r2SCAN gives magnesium germanium arsenide (Pna21, orthorhombic) (remark: without LO-TO splitting) a highest zone-center phonon of 296 cm-1.
r2SCAN predicts that LaCu2InO4 (P-3m1, trigonal) (+3% biaxial strain in the (0001) plane, other dimensions held) (remark: without LO-TO splitting) has a highest zone-center phonon of 671 cm-1.
r2SCAN gives Ag2CdSiSe3Te (Cm) (-3% biaxial strain in the (100) plane) (remark: without LO-TO splitting) a highest zone-center phonon of 418 cm-1.
PBEsol gives BaLa3Pd (I4mm, tetragonal) (remark: without LO-TO splitting) a highest zone-center phonon of 139 cm-1.
PBEsol gives ScTiNi4Al2 (P4/mmm, tetragonal) (remark: without LO-TO splitting) a highest zone-center phonon of 355 cm-1.
HSE06 gives MoMnAl (I4mm, tetragonal) (remark: without LO-TO splitting) a highest zone-center phonon of 384 cm-1.
r2SCAN predicts that SrPbSn2O6 (R3) (-0.8% uniaxial strain along [0001]) (remark: without LO-TO splitting) has a highest zone-center phonon of 612 cm-1.
r2SCAN predicts that SnSiO4 (Cmmm, orthorhombic) (remark: without LO-TO splitting) has a highest zone-center phonon of 859 cm-1.
PBEsol gives AlBN2 (Pmn21, orthorhombic) (-1.5% biaxial strain in the (001) plane) (remark: without LO-TO splitting) a highest zone-center phonon of 1034 cm-1.
SevenNet-0+D3(BJ) (machine-learned potential) gives Bi3SbS4Br4 (P1, triclinic) (+1.2% biaxial strain in the (100) plane) (remark: without LO-TO splitting) a highest zone-center phonon of 296 cm-1.
MACE-MPA-0+D3(BJ) (machine-learned potential) gives BiSb3P4Se4 (P1, triclinic) (on the lattice of BiSb3P4S4) (remark: without LO-TO splitting) a highest zone-center phonon of 334 cm-1.
PBEsol gives Sr2Ge (Fm-3m) (remark: without LO-TO splitting) a highest zone-center phonon of 118 cm-1.
PBEsol gives InYSn2 (P4/mmm, tetragonal) (remark: without LO-TO splitting) a highest zone-center phonon of 160 cm-1.
PBEsol gives BaZnGa2Al (I-4m2, tetragonal) (-2% uniaxial strain along [001]) (remark: without LO-TO splitting) a highest zone-center phonon of 255 cm-1.
PET-OMat-S (machine-learned potential) predicts that Mo2WRu3Ni6 (C2/m) (-1.2% biaxial strain in the (001) plane) (remark: without LO-TO splitting) has a highest zone-center phonon of 260 cm-1.
r2SCAN predicts that cadmium diphosphide (I4122, tetragonal) (remark: without LO-TO splitting) has a highest zone-center phonon of 446 cm-1. Experimentally, CdP2 (P43212) has a highest zone-centre phonon of 465.7 cm⁻¹ (single crystal, infrared reflectance).
HSE06 gives Zr3GeSn2 (P3m1, trigonal) (remark: without LO-TO splitting) a highest zone-center phonon of 235 cm-1.
PBEsol gives InAlO3 (P63/mmc, hexagonal) (remark: without LO-TO splitting) a highest zone-center phonon of 760 cm-1.
r2SCAN predicts that thortveitite (scandium disilicate) (-3% biaxial strain in the (100) plane) (remark: without LO-TO splitting) has a highest zone-center phonon of 1155 cm-1.
LDA predicts that Rb2CaCl2I2 (I4/mmm, tetragonal) (remark: without LO-TO splitting) has a highest zone-center phonon of 314 cm-1.
HSE06 predicts that Ba3In2O6 (I4/mmm, tetragonal) (+3% shear strain between [110] and [001]) (remark: without LO-TO splitting) has a highest zone-center phonon of 577 cm-1.
r2SCAN predicts that Pd5Sn7 (I4mm, tetragonal) (-4.5% uniaxial strain along [100], other dimensions held) (remark: without LO-TO splitting) has a highest zone-center phonon of 218 cm-1.
PBEsol predicts that HgCd4STe4 (R3m, rhombohedral) (+1.6% biaxial strain in the (0001) plane, other dimensions held) (remark: without LO-TO splitting) has a highest zone-center phonon of 256 cm-1.
PET-OMat-S (machine-learned potential) gives Cs2AuCdI (P4/nmm, tetragonal) (at 8 GPa) (remark: without LO-TO splitting) a highest zone-center phonon of 134 cm-1.
PBEsol predicts that MoRu2Ni (P4/mmm, tetragonal) (remark: without LO-TO splitting) has a highest zone-center phonon of 223 cm-1.
PET-MAD-S 1.6 (machine-learned potential) predicts that fergusonite lutetium niobate (C2/c, monoclinic) (+2% biaxial strain in the (001) plane, other dimensions held) (remark: without LO-TO splitting) has a highest zone-center phonon of 741 cm-1.
r2SCAN gives CaLaPTe (R3m, rhombohedral) (remark: without LO-TO splitting) a highest zone-center phonon of 236 cm-1.
PBEsol gives Hg4ZnS5 (I-4m2, tetragonal) (-0.5% uniaxial strain along [100]) (remark: without LO-TO splitting) a highest zone-center phonon of 282 cm-1.
HSE06+D3 gives lead tetrachloride (I-42m, tetragonal) (at 3 GPa) (remark: without LO-TO splitting) a highest zone-center phonon of 355 cm-1.
PET-OMat-S (machine-learned potential) predicts that RuNiGaMg (Pmmm, orthorhombic) (remark: without LO-TO splitting) has a highest zone-center phonon of 366 cm-1.
PBEsol predicts that AlInGaBAs4 (Pm, monoclinic) (remark: without LO-TO splitting) has a highest zone-center phonon of 571 cm-1.
r2SCAN predicts that Ba3CaFe2O9 (P-3m1, trigonal) (remark: without LO-TO splitting) has a highest zone-center phonon of 744 cm-1.